Calculated properties

Task: estimate the r2SCAN result for CsKO (P4/nmm).
Answer: ρ 4.27 g cm⁻³, decomposition energy (negative if stable) 32 meV atom⁻¹ and cohesive energy 2.57 eV atom⁻¹

Q: What does r²SCAN+D4 give for S7O (Cc)?
A: The ΔHf is -0.1 eV atom⁻¹.

Task: estimate the PBE result for hexagonal CoNi₃ (P6₃/mmc).
Answer: largest site-resolved magnetic moment 1.83 μ_B, μ0M 1.00 T, unsigned degree of spin polarisation at EF 82 % and energy by which FM order is favored over the best competing order 47 meV per magnetic atom
Experimentally, CoNi3 (alloy, Fm-3m) has a saturation moment per atom of 0.9625 μB (magnetic induction). Experimentally, CoNi3 (Fm-3m) has an ordered moment of 1.9 μB (for Co, neutron diffraction).

Q: What does r²SCAN+rVV10 give for tetragonal AgIn₅Se₈ (P-42m)?
A: The ΔHf is -0.6 eV atom⁻¹.

Task: estimate the r²SCAN+rVV10 result for hexagonal RbYSe₂ (P6₃/mmc).
Answer: magnetization M 0.0 μB/atom

Task: estimate the r²SCAN+rVV10 result for orthorhombic Cs₂PtBi₂ (Cmcm) (remark: the magnetic order is undecided).
Answer: largest site-resolved magnetic moment 0.16 μ_B, μ0M 0.00 T, unsigned degree of spin polarisation at EF 0.0 % and energy by which FM order is favored over the best competing order -2 meV per magnetic atom

Task: estimate the r²SCAN+U+rVV10 result for trigonal MnReI₆ (P-31m).
Answer: ρ 5.70 g cm⁻³ and decomposition energy (negative if stable) 39 meV atom⁻¹

Q: What does r2SCAN give for hexagonal ThIrAl (P-62m)?
A: The ΔHf is -1.0 eV atom⁻¹.

Q: What does r2SCAN give for hexagonal Pd₃Bi (P6₃/mmc)?
A: The ΔHf is -0.2 eV atom⁻¹.

Task: estimate the PBE result for LaCo4B (P6/mmm).
Answer: mean atomic volume 13 Å3/atom

Q: What does r²SCAN+rVV10 give for orthorhombic lead(II) chloride (Pca2₁)?
A: The magnetization M is 0.0 μB/atom.

Task: estimate the r2SCAN result for Li2NdTe2 (P-3m1) (remark: 4f moments left out).
Answer: magnetization M 0.0 μB/atom

Task: estimate the PBE result for Lu4B2O9 (P1).
Answer: ΔHf -3.2 eV atom⁻¹

Task: estimate the HSE06 result for Y2ThGeSe3 (Cc).
Answer: calculated VBM–CBM gap 0.7 eV

Q: What does r²SCAN+rVV10 give for Bi2Te3-type In2Te3 (R-3m)?
A: The ρ is 6.57 g cm⁻³, the decomposition energy (negative if stable) is 43 meV atom⁻¹, the cohesive energy is 2.93 eV atom⁻¹ and the total density of states (TDOS) at EF is 0.22 per eV per atom.
When In2Te3 (F-43m) is measured, the cohesive energy is 2.72 eV per atom (heats of formation). When In2Te3 (β, F-43m) is measured, the density is 5.73 g/cm³ (300 K).

Q: What does HSE06 give for cubic sodium sulphate (Fd-3m)?
A: The calculated Eg^dir is 6.68 eV.

Task: estimate the PBE result for cubic TiV (Fd-3m).
Answer: largest site-resolved magnetic moment 0.78 μ_B, μ0M 0.00 T, unsigned degree of spin polarisation at EF 0.0 % and energy by which FM order is favored over the best competing order -11 meV per magnetic atom

Q: What does r²SCAN+U give for tetragonal HeCoF₃ (I4₁/a)?
A: The calculated Eg^dir is 2.29 eV.

Q: What does r²SCAN+U give for cubic Cs₂CrCl₆ (Fm-3m)?
A: The ΔHf is -1.7 eV atom⁻¹.

Q: What does r2SCAN give for monoclinic SrTaF₇ (P2₁/m)?
A: The ρ is 5.66 g cm⁻³, the decomposition energy (negative if stable) is -102 meV atom⁻¹ and the cohesive energy is 5.60 eV atom⁻¹.

Task: estimate the r2SCAN result for Fe2TaGa (Fm-3m).
Answer: magnetization M 0.0 μB/atom

Task: estimate the r2SCAN result for Cu2OF2 (Fddd).
Answer: mean atomic volume 15 Å3/atom

Task: estimate the r²SCAN+U+rVV10 result for hexagonal rubidium cobalt trichloride (P6₃/mmc).
Answer: largest site-resolved magnetic moment 2.66 μ_B, μ0M 0.00 T and energy by which FM order is favored over the best competing order -10 meV per magnetic atom
Experiment gives it an ordered moment of 3.19 μB (for Co, give or take 0.14, the moment's component along c, at 1.5 K, by neutron diffraction, on a powder).

Q: What does r²SCAN+U give for monoclinic KMnFeF₇ (C2/c)?
A: The maximum altermagnetic spin splitting is 0.24 eV, the average altermagnetic spin splitting is 0.060 eV and the energy gain of the most stable altermagnetic configuration over the lowest non-altermagnetic one is 3.5 meV per magnetic atom.